First-principles data

Nb2 Pd1 (Fmmm, orthorhombic), (100)-plane biaxial strain: +1%; HSE12s; mean density of states in a window of roughly ±0.2 eV centred on EF 0.573 states/eV per atom; avg. Fermi velocity vF 6.090 10⁵ m/s; ΔE vs. the undeformed cell 1.788 meV per atom; mean biaxial stress (tension positive) 1.719 GPa
HfTaN2 (P63/mmc); DFT (r2SCAN); heat of formation -1.47 eV/atom
Co2 Ni1 Sn2 (P3m1, trigonal); HSE03; bulk elastic modulus 153 GPa
Au1 Pd2 Zr1 (I4/mmm, tetragonal), 5 GPa; EAM (force field); lowest zone-centre optic mode frequency (negative when imaginary) 99.61 cm^-1
Be1 Na1 P1 (P6_3/mmc, hexagonal); DFT (PBEsol); lowest zone-centre optic mode frequency (negative when imaginary) 102.4 cm^-1; mean κ_lat (T = 300 K) 14.34 W/mK; lattice thermal conductivity perpendicular to the c axis at room temperature 19.06 W/mK; κL along the c axis at room temperature 4.879 W/mK; average κL at room temperature (isotopically pure) 14.34 W/mK
Al1 Au1 Hf1 (P-6m2, hexagonal); rev-vdW-DF2; heat of formation -0.61 eV/atom
C1 Si3 (C2/m, monoclinic); r2SCAN+rVV10; volume per atom 15.0 Å3/atom
Cu2 Ge1 S3 (Imm2, orthorhombic); DFT (r2SCAN); unit cell dimension a 3.749 Å; cell length b 11.10 Å; lattice constant c 5.277 Å; mass per unit volume 4.475 g/cm³; mean nearest-neighbour (NN) spacing 2.247 Å; minimum first-shell coordination distance d_min of Cu 2.273 Å; vs observed: Cu2 Ge1 S3 (β, cubic, F-43m): density 4.45 g/cm³ (experimental)
Ge1 Mg3 N3 (R-3, rhombohedral); PET-MAD-S 1.6 (machine-learned potential) (remark: without LO-TO splitting); highest Γ-point phonon frequency 785 cm^-1
alpha-PbO2-type GeO2, (001)-plane biaxial strain: -1.5%; DFT (PBEsol); lowest zone-centre optic mode frequency (negative when imaginary) 195.0 cm^-1; average electronic part of the relative permittivity 4.502; mean long-wavelength refractive index 2.122; vs observed: unstrained GeO2 (P42/mnm): electronic permittivity 4.4 (along c); unstrained GeO2 (amorphous): refractive index 1.6
K4 Sb2 Zn1 (R-3m, rhombohedral), (10-10)-plane biaxial strain: -2%; DD-RSH-CAM; calculated minimum direct band gap 2.063 eV
C1 Ge1 (P-6m2, hexagonal); DFT (r2SCAN); mean density of states in a window of roughly ±0.2 eV centred on EF 0.344 states/eV per atom; avg. Fermi velocity vF 10.39 10⁵ m/s; relative energy E_rel (reference: R3m structure) 1349 meV per atom
Cd1 In2 Sr3 (P4/mmm, tetragonal); DFT (r2SCAN); mean density of states in a window of roughly ±0.2 eV centred on EF 0.584 states/eV per atom; Drude ħω_p (rms average over x, y and z) 5.070 eV; intraband plasma frequency ωp (E ∥ ab) 5.132 eV; c-axis unscreened plasma energy 4.943 eV; orientationally averaged ρλ figure of merit 15.04 10⁻¹⁶ Ω m²; ρ0λ within the basal plane 14.59 10⁻¹⁶ Ω m²
Ba4PBiO (I4mm), +0.75% shear strain between [100] and [001]; DFT (r2SCAN); lowest zone-centre optic mode frequency (negative when imaginary) 31.64 cm^-1
InN (F-43m), -4.5% biaxial strain in the (110) plane, other dimensions held; SevenNet-l3i5 (machine-learned potential); ΔE vs. the undeformed cell 63.17 meV per atom; mean biaxial stress (tension positive) -15.05 GPa
Al4 As3 P1 (P-4m2, tetragonal); mTASK; calculated minimum direct band gap 2.681 eV